We ran r2SCAN on the (100) face of double perovskite Ba2CaTeO6 (remark: from the mean of two faces 0.9 eV apart; about 1.5 eV less on a face of like energy) and found that its EA (semi-local DFT) is 0.84 eV and its semilocal ionisation potential IP = E_vac − E_V is 5.14 eV. We ran r2SCAN on GdThBi2 in R-3m and found that its computed band gap E_g is 0.00 eV. When Sc at the Ti position (Sc_Ti) in n = 3 Ruddlesden–Popper Sr4Ti3O10 is calculated with r2SCAN, against HSE06's band edges, the donor ionization energy ΔE_D from the conduction band edge is 3.09 eV, the acceptor ionization energy is 0.42 eV and the deepest defect level measured from the nearest band edge is 0.42 eV. We ran r2SCAN on the (111) face of antiperovskite Mn3InN and found that its surface energy per unit area is 1.22 J/m^2. We ran r2SCAN on La2Ti2SiO9 in C2/m and found that its crystallographic density D_x is 5.18 g/cm3, its E_hull (compound itself excluded from the hull) is -6 meV per atom and its atomization energy per atom is 6.91 eV per atom. We ran HSE06 on CdAl4As4Se in #160 and found that its computed minimum direct band gap is 2.42 eV. We ran r2SCAN on Na7Ti16O32 in #6 and found that its incompressibility is 156 GPa. When the (100) face of NaNbO2F2 in #14 is calculated with band alignment (HSE06, as a correction to r2SCAN+rVV10), the HSE06 min(CBO, VBO) vs. InP is 0.96 eV, the VBO for holes coming from InP (HSE06, most stable face) is 2.67 eV and the HSE06 CBO vs. InP at the lowest-energy facet is 0.96 eV. We ran r2SCAN on BaAg2Ga in #166 and found that its formation enthalpy is -0.27 eV per atom. We ran a hydrogen-like model (on r2SCAN+rVV10's band mass) on Zr at the Bi position (Zr_Bi) in ordered Bi2Te1.5S1.5 in #160 (remark: a hydrogen-like estimate) and found that its deepest defect level from the nearest band edge (HSE06) is 0.00 eV and its ionisation energy of the Zr donor (E_CBM − E_D) from HSE06 is 0.00 eV. When the (010) face of AgCdAlTe3 in #9 is calculated with r2SCAN+rVV10, the semilocal ionisation potential IP = E_vac − E_V is 5.21 eV and the EA (semi-local DFT) is 3.79 eV. We ran r2SCAN+D3 on SbSe2 in #12 (orbitals: Sb Se) and found that its Sb p-orbital character of the CBM in the freestanding monolayer is 57 %, its Se s-orbital character of the CBM in the freestanding monolayer is 6 % and its Se p-orbital character of the CBM in the freestanding monolayer is 31 %. We ran r2SCAN+U on K4Ni3O6 in #1 and found that its shear modulus G is 18 GPa and its Young's modulus of elasticity is 48 GPa. We ran r2SCAN+rVV10 on CoGa4 in R-3m (remark: with most of the surface rearranged) and found that its elongation of the Wulff shape is 1, its degree of flatness of the equilibrium particle shape is 1.001, its fractional area of the dominant set of symmetry-equivalent faces on the Wulff polyhedron is 28 %, its area-weighted mean surface energy from the Wulff construction is 1.19 J/m^2, its E_f of a 5 nm nanoparticle is 0.080 eV per atom and its sphericity of the Wulff shape is 0.97. We ran r2SCAN on the (110) face of β-calcium tetraborate and found that its surface energy per unit area is 1.03 J/m^2. In the lab, Fe2SiO4 (Pnma) shows a volume of 10.97 Å³/atom (293 K, diffraction). When alpha-iron(II) orthosilicate is calculated with r2SCAN+U, the V/N is 11.1 Å^3/atom.